tetragonal SnCuAg<sub>2</sub>Se<sub>4</sub> in I-42m by BEEF-vdW (remark: doubtful: it includes the strain energy of another functional's geometry) -> formation energy per atom -0.19 eV per atom
cubic perovskite TaKO<sub>3</sub>, Ga incorporated on the Ta sublattice, 1/8 substitution by WC (remark: doubtful: it includes the strain energy of another functional's geometry) -> energy of substitution 8.19 eV
PtTe2 in P-3m1, Sb substituting for Te, 1 in 18 by rSCAN -> electronic density of states near the Fermi level (within about 0.4 eV) 0.342 states/eV per atom
tetragonal NiFe<sub>2</sub>As(1 0 0) surface in I4/mmm, 3.5 Å thick film by PBEsol+DMFT -> max. long-lived d moment (PM state) 2.564 μ_B, largest equal-time local magnetic moment of any d shell 2.772 μ_B
langasite-type Ba<sub>3</sub>Fe<sub>3</sub>Si<sub>2</sub>TaO<sub>14</sub> by N12 (remark: not the ground state) -> largest local spin magnetic moment μ<sub>spin</sub> 3.800 μ_B
triclinic Cd<sub>2</sub>AgCu<sub>3</sub>Ge<sub>2</sub>S<sub>2</sub>Te<sub>6</sub> in P1 by DFT-PBEsol -> formation energy per atom -0.18 eV per atom
rhombohedral SrSbO<sub>3</sub> in R3 by EV93 -> ⟨ε<sub>∞</sub>⟩ 4.314, long-wavelength index of refraction (isotropic average) 2.077, Δn (n<sub>e</sub> − n<sub>o</sub>) -0.224
tetragonal Pd<sub>5</sub>YTe in P4/mmm, La incorporated on the Y sublattice, 1/4 substitution by SCAN+rVV10 (remark: doubtful: it includes the strain energy of another functional's geometry) -> energy of substitution 0.63 eV
tetragonal GaAuSe<sub>2</sub> in I-42m by WC -> calculated lowest direct band-gap energy E<sub>dir</sub> 1.357 eV
triclinic AlGaMgSe<sub>2</sub>STe in P1 by DFT-PBEsol -> B<sub>0</sub> 36 GPa
ReCr2O6 in P42/mnm, (100) surface, 4.5 Å film by DFT-r2SCAN -> surface energy σ 1.66 J/m^2
monoclinic MoCu<sub>2</sub>O<sub>5</sub> in C2/m, neutral missing O atom (4-fold site), 32-atom host supercell by DFT-r2SCAN -> average outward breathing displacement of the defect's nearest neighbours 0.105 Å, largest atomic shift in the host crystal 0.345 Å
B1 PbS by DFT (LDA) -> cell volume per atom 25.4 A^3/atom; vs experiment: volume 26.06 Å³/atom (250 K, diffraction)
tetragonal BaNa<sub>2</sub>SiSe<sub>4</sub>(1 0 0) surface in I-42m, 7.4 Å thick film by AM05 -> electron affinity χ 2.93 eV
α-ZrNCl, ultrathin sheet, 2-layer-thick film by rVV10 -> ionisation energy 6.62 eV
orthorhombic Hg<sub>6</sub>CdSeS<sub>6</sub> in Imm2 by DFT-r2SCAN -> calculated density 7.127 g/cm³, average nearest-neighbor distance 2.561 Å, unit-cell parameter a 4.216 Å, cell length b 29.48 Å, lattice constant c 5.952 Å, average distance between S and its 4 nearest neighbours 2.568 Å
tetragonal AgAuMg<sub>2</sub> in P4/mmm, neutral missing Mg atom, 32-atom host supercell by DFT-HSE06 -> electronic density of states near the Fermi level (within about 0.4 eV) 0.246 states/eV per atom
rhombohedral Ni<sub>2</sub>MoSi<sub>3</sub>(11-20) surface in R3m, 5.6 Å thick film by DFT-r2SCAN -> average nearest-neighbor distance 2.299 Å, separation of the film's two opposite outermost atomic planes 3.977 Å, separation of the closest pair of atoms 2.239 Å
monoclinic Cd<sub>2</sub>CaCs<sub>2</sub>O<sub>4</sub> in C2/m, Se incorporated on the O sublattice (6-fold site), 1/12 substitution by r2SCAN+D3(BJ) -> energy of substitution 1.63 eV
orthorhombic SnIn in Pmmn, Zn incorporated on the In sublattice, doped with 25% zinc by MS-PBEl -> electronic density of states near the Fermi level (within about 0.4 eV) 0.466 states/eV per atom
Ti2Sb2TeSe in Imm2 by DFT-PBEsol -> cell volume per atom 21.4 A^3/atom
La2Rh2Au in Cmmm, (110) surface, 11.4 Å film by BLYP (remark: doubtful: it includes the strain energy of another functional's geometry) -> surface energy σ 0.78 J/m^2
orthorhombic ordered Cd<sub>0.5</sub>Zn<sub>0.5</sub>S(1 1 0) surface in Pmn2<sub>1</sub>, 6.8 Å thick film by N12-SX -> electron affinity χ 3.42 eV
orthorhombic ZrCs<sub>2</sub>I<sub>3</sub>Cl<sub>3</sub> in Fmm2, Te incorporated on the Cl sublattice (site 2 of 2), doped with 8.33% tellurium by DFT-r2SCAN -> net spin magnetic moment per cell 1.001 μ_B, largest local spin magnetic moment μ<sub>spin</sub> 0.432 μ_B
monoclinic Pb<sub>3</sub>MgS<sub>3</sub>Se(0 1 0) surface in Cm, 4.1 Å thick film by DFT-r2SCAN -> calculated band gap 2.50 eV
monoclinic Co<sub>3</sub>Ir<sub>6</sub>Sc<sub>2</sub>Zr in C2/m by PET-OMat-S (machine-learned potential) -> B<sub>0</sub> 222 GPa
ScGeBiTe4 in R3m by DFT-HSE06 -> calculated band gap 1.04 eV
monoclinic Sn<sub>2</sub>BaO<sub>3</sub>(1 1 0) surface in C2/c, 10.0 Å thick film by DFT-HSE06 -> electron affinity χ 2.49 eV
monoclinic Cu<sub>5</sub>RuTi<sub>6</sub> in Cm, neutral missing Ti atom (site 3 of 4), 36-atom host supercell, chemical potentials taken from the elemental phases by DFT-PBEsol -> formation energy 3.17 eV
L12 Pd<sub>3</sub>V(1 1 1) surface, 8.9 Å thick film by DFT (LDA) (remark: doubtful) -> work function φ 5.17 eV
BiMnSe<sub>2</sub>Br, (001) slab, roughly 13 Å in thickness, outermost Bi sites occupied by Sb by EV93 -> largest local spin magnetic moment μ<sub>spin</sub> 4.342 μ_B
rhombohedral ScYAsBi in R3m by DFT (LDA) -> calculated band gap 0.00 eV